{"formula": "NiAs-type nickel bismuthide", "xc": "r2SCAN", "V/N [A^3/atom]": 19.2}
{"formula": "Rb3SbTe4", "sg": "R3c, no. 161", "xc": "r²SCAN+rVV10", "V/N [A^3/atom]": 41.6}
{"formula": "Pa-Au-Al compound PaAu2Al", "sg": "Fm-3m, no. 225", "xc": "r2SCAN", "V/N [A^3/atom]": 20.3}
{"formula": "Th-Ir compound ThIr3", "sg": "R-3m, no. 166", "xc": "PBE", "V/N [A^3/atom]": 18.6}
{"formula": "Ag3SbS4", "sg": "Pmn21, no. 31", "xc": "r2SCAN", "V/N [A^3/atom]": 24.2}
{"formula": "Ac4LiAsTe4", "sg": "R-3m, no. 166", "xc": "r2SCAN", "V/N [A^3/atom]": 35.4}
{"formula": "Ra3Pd8", "sg": "C2/m", "xc": "BEEF-vdW", "V/N [A^3/atom]": 25.5}
{"formula": "AcB3O6", "sg": "C2/c, no. 15", "xc": "r2SCAN", "V/N [A^3/atom]": 11.2}
{"formula": "CsYRu4As4 (cesium yttrium ruthenium arsenide)", "sg": "P4/mmm, no. 123", "xc": "PBE", "V/N [A^3/atom]": 21.5}
{"formula": "cubic cadmium peroxide", "sg": "Pa-3, no. 205", "xc": "r²SCAN+rVV10", "V/N [A^3/atom]": 12.3}
{"formula": "fluorite calcium difluoride", "lab value": "volume = 13.59 Å³/atom (diffraction)", "xc": "r²SCAN+rVV10", "V/N [A^3/atom]": 13.2}
{"formula": "jadeite (AlNaSi2O6)", "sg": "C2/c, no. 15", "lab value": "volume = 10.02 Å³/atom (2 K, diffraction)", "xc": "r2SCAN", "V/N [A^3/atom]": 10.1}
{"formula": "Ag2BeCl4", "sg": "Fd-3m", "xc": "r2SCAN", "V/N [A^3/atom]": 20.8}
{"formula": "Ac-Ni-In compound AcNi4In", "sg": "Cmmm, no. 65", "xc": "r2SCAN", "V/N [A^3/atom]": 16.4}
{"formula": "K4NaAlS4 (potassium sodium aluminum sulfide)", "sg": "I222, no. 23", "xc": "r2SCAN", "V/N [A^3/atom]": 28.0}
{"formula": "N-wollastonite (YSiO2N)", "sg": "C2/c", "lab value": "YSiO2N (Cmcm): volume = 12.95 Å³/atom (diffraction)", "xc": "r2SCAN", "V/N [A^3/atom]": 13.0}